Computed values

Within r2SCAN, O6Te2TiZr3 in Pm, No. 6 (ε_biax = -0.8% in the (010) plane) is found to have a lattice constant a of 6.096 Å, a lattice constant b of 3.628 Å, a lattice constant c of 9.052 Å, a density of 5.603 g/cm³, a mean distance to the nearest neighbour of 2.131 Å and a shortest distance from Te to its first shell of neighbours of 2.716 Å. Within r2SCAN, RbKCa2F6 in Fm-3m is found to have a lattice constant a of 8.886 Å, a density of 3.017 g/cm³, a mean distance to the nearest neighbour of 2.406 Å, a shortest distance from K to its first shell of neighbours of 3.142 Å and a longest distance from K to its first shell of neighbours of 3.142 Å. Within r2SCAN, Cr3Si-type GeV3 is found to have a lattice constant a of 4.740 Å, a density of 7.032 g/cm³ and a mean distance to the nearest neighbour of 2.440 Å. Experiment gives GeV3 (Pm-3n) a = 4.769 Å (beta-W type (A15), X-ray diffraction). Within r²SCAN+D3(BJ), montroydite (HgO) in Pnma, No. 62 is found to have a lattice constant a of 6.686 Å, a lattice constant b of 5.492 Å, a lattice constant c of 3.534 Å, a density of 11.09 g/cm³, a mean distance to the nearest neighbour of 2.057 Å and a shortest distance from Hg to another atom of 2.057 Å. When it is measured, a = 6.613, b = 5.521, c = 3.522 Å (diffraction, on the paper's own axes) and the density is 11.3 g/cm³. Within PBEsol, Ge3C in P-4m2 (-2.4% biaxial strain in the (110) plane) is found to have a lattice constant a of 3.612 Å, a lattice constant c of 10.04 Å, a density of 5.833 g/cm³, a mean distance to the nearest neighbour of 2.169 Å, a shortest distance from Ge to its first shell of neighbours of 2.057 Å and a longest distance from Ge to its first shell of neighbours of 2.355 Å. Nb3O8Ta in P2/m, No. 10 was studied in r2SCAN, where its lattice constant a equals 4.943 Å, its lattice constant b equals 2.890 Å, its lattice constant c equals 9.898 Å, its density equals 6.901 g/cm³, its mean distance to the nearest neighbour equals 1.993 Å and its β of the conventional cell equals 90.02 °. Al2BiLaO6 in R32, No. 155 (at 7.5 GPa) was studied in PBEsol, where its lattice constant a equals 5.288 Å, its density equals 7.979 g/cm³, its mean distance to the nearest neighbour equals 1.984 Å and its mean distance from the Al site to its 6 nearest neighbours equals 1.878 Å. Within PBE, NTi is found to have a lattice constant a of 4.248 Å, a density of 5.363 g/cm³, a mean distance to the nearest neighbour of 2.124 Å, a shortest distance from N to its first shell of neighbours of 2.124 Å and a longest distance from N to its first shell of neighbours of 2.124 Å. In experiments on it, a = 4.23 Å and the density is 5.44 g/cm³ (NaCl type). Co2Fe3 in Fmmm, No. 69 (ε_biax = +0.75% in the (001) plane) was studied in PBEsol, where its lattice constant a equals 2.805 Å, its lattice constant b equals 3.975 Å, its lattice constant c equals 19.66 Å, its density equals 8.648 g/cm³, its mean distance to the nearest neighbour equals 2.407 Å and its shortest distance from Co to its first shell of neighbours equals 2.401 Å. BeMoNi3Ta in P-3m1, No. 164 was studied in PBE, where its lattice constant a equals 4.743 Å and its lattice constant c equals 7.465 Å. Ba2BiNbO6 in Amm2, No. 38 was studied in r2SCAN, where its lattice constant a equals 8.287 Å, its lattice constant b equals 6.344 Å, its lattice constant c equals 6.434 Å, its density equals 6.602 g/cm³ and its mean distance to the nearest neighbour equals 2.143 Å. Within r2SCAN, LiF in Fm-3m (at 7.5 GPa) is found to have a lattice constant a of 3.876 Å, a density of 2.958 g/cm³, a mean distance to the nearest neighbour of 1.938 Å, a shortest distance from F to its first shell of neighbours of 1.938 Å, a longest distance from F to its first shell of neighbours of 1.938 Å and a change in volume of -7.538 %. As measured, LiF (Fm-3m) at ambient pressure has a = 4.02 Å and a density of 2.64 g/cm³ (single crystal, 295.4 K). Er4FeNi6Ga6 in Im-3m was studied in PBE, where its lattice constant a equals 8.258 Å. Within PBEsol, CMnSV in P3m1, No. 156 (ε_biax = +1.2% in the (0001) plane) is found to have a lattice constant a of 2.961 Å, a lattice constant c of 11.27 Å, a density of 5.822 g/cm³, a mean distance to the nearest neighbour of 2.154 Å, a shortest distance from C to its first shell of neighbours of 2.054 Å and a longest distance from C to its first shell of neighbours of 2.138 Å. CsRbSnBrI5 in Imm2 was studied in PBEsol, where its lattice constant a equals 8.077 Å, its lattice constant b equals 8.106 Å, its lattice constant c equals 11.31 Å, its density equals 4.714 g/cm³ and its mean distance to the nearest neighbour equals 3.069 Å. CsNiCl3 in P63/mmc (+2.4% uniaxial strain along [0001]) was studied in r2SCAN, where its lattice constant a equals 7.187 Å, its lattice constant c equals 6.070 Å, its density equals 3.644 g/cm³, its mean distance to the nearest neighbour equals 2.654 Å, its shortest distance from Cl to its first shell of neighbours equals 2.418 Å and its longest distance from Cl to its first shell of neighbours equals 2.418 Å. In the lab, unstrained CsNiCl3 (P63/mmc) shows a = 7.119, c = 5.909 Å (100 K, diffraction). Within PBEsol, AlGa3P4 in R3m, No. 160 is found to have a lattice constant a of 3.851 Å, a lattice constant c of 37.72 Å, a density of 3.703 g/cm³, a mean distance to the nearest neighbour of 2.356 Å, a shortest distance from P to its first shell of neighbours of 2.353 Å and a longest distance from P to its first shell of neighbours of 2.367 Å. C2GeSn3 in I-4m2, No. 119 (uniaxial [110] strain of +1.5%) was studied in PBE, where its lattice constant a equals 3.862 Å, its lattice constant c equals 16.38 Å, its density equals 6.159 g/cm³, its mean distance to the nearest neighbour equals 2.320 Å, its shortest distance from Sn to its first shell of neighbours equals 2.260 Å and its longest distance from Sn to its first shell of neighbours equals 2.574 Å. Within PBEsol, PbSe3Sn2 in P-3m1, No. 164 (uniaxial [0001] strain of -3%) is found to have a lattice constant a of 4.283 Å, a lattice constant c of 10.10 Å, a density of 7.055 g/cm³, a mean distance to the nearest neighbour of 2.981 Å, a shortest distance from Se to its first shell of neighbours of 2.970 Å and a longest distance from Se to its first shell of neighbours of 3.033 Å. Within PBE+D3(BJ), S3SeSn2 in P3m1, No. 156 (at 1 GPa) is found to have a lattice constant a of 3.696 Å, a lattice constant c of 11.46 Å, a density of 5.054 g/cm³, a mean distance to the nearest neighbour of 2.606 Å, a shortest distance from Se to its first shell of neighbours of 2.685 Å and a longest distance from Se to its first shell of neighbours of 2.685 Å. HfNbO8V2 in P2/m, No. 10 was studied in LDA, where its lattice constant a equals 4.611 Å, its lattice constant b equals 3.010 Å, its lattice constant c equals 9.234 Å, its density equals 6.494 g/cm³, its mean distance to the nearest neighbour equals 1.943 Å and its β of the conventional cell equals 90.29 °. Si5Ge2Sn3 in Cm was studied in PBEsol, where its lattice constant a equals 21.41 Å, its lattice constant b equals 4.078 Å, its lattice constant c equals 5.755 Å, its density equals 4.400 g/cm³, its mean distance to the nearest neighbour equals 2.449 Å and its β of the conventional cell equals 105.4 °. Within PBEsol, NbP in I41md, No. 109 (uniaxial [110] strain of -2%) is found to have a lattice constant a of 3.285 Å, a lattice constant c of 11.41 Å, a density of 6.684 g/cm³, a mean distance to the nearest neighbour of 2.490 Å, a shortest distance from P to its first shell of neighbours of 2.490 Å and a longest distance from P to its first shell of neighbours of 2.531 Å. Measurements on unstrained NbP (NbP type, room-temperature phase, I41md) find a = 3.325, c = 11.38 Å. Measurements on unstrained NbP (β, I41md) find a density of 6.48 g/cm³. Within r2SCAN, MoN3TiV in Imm2, No. 44 (at 9 GPa) is found to have a lattice constant a of 2.926 Å, a lattice constant b of 4.182 Å, a lattice constant c of 9.033 Å, a density of 7.115 g/cm³, a mean distance to the nearest neighbour of 2.051 Å and a shortest distance from Ti to its first shell of neighbours of 2.044 Å.